tetragonal Mn2Sb (space group P4/nmm) by MACE-MPA-0 (a learned potential that was trained on PBE), at its own relaxed structure and not DFT's -> average volume per atom 16.7 Å^3/atom; vs experiment: volume = 18.17 Å³/atom (diffraction)
LiBa4Ta3O12 (space group P63mc) by HSE06+D3 -> average volume per atom 13.5 Å^3/atom; vs experiment: volume = 13.91 Å³/atom (diffraction)
triclinic BiAgP2S6 (space group P-1) by HSE06 (remark: it relaxed far from the starting structure) -> lattice parameter along the a axis 6.469 Å, b-axis lattice constant 7.575 Å, unit-cell parameter c 9.984 Å, angle between the b and c axes 96.05 °, β 89.43 °, unit cell angle ∠(a, b) 96.98 °; vs experiment: a = 6.383, b = 7.144, c = 9.537 Å (single crystal, 298 K, single-crystal X-ray diffraction, on the paper's own axes)
GaP by GGA-PBEsol -> formation enthalpy -0.41 eV atom⁻¹; vs experiment: formation enthalpy = -102.5 kJ/mol (zincblende, 300 K)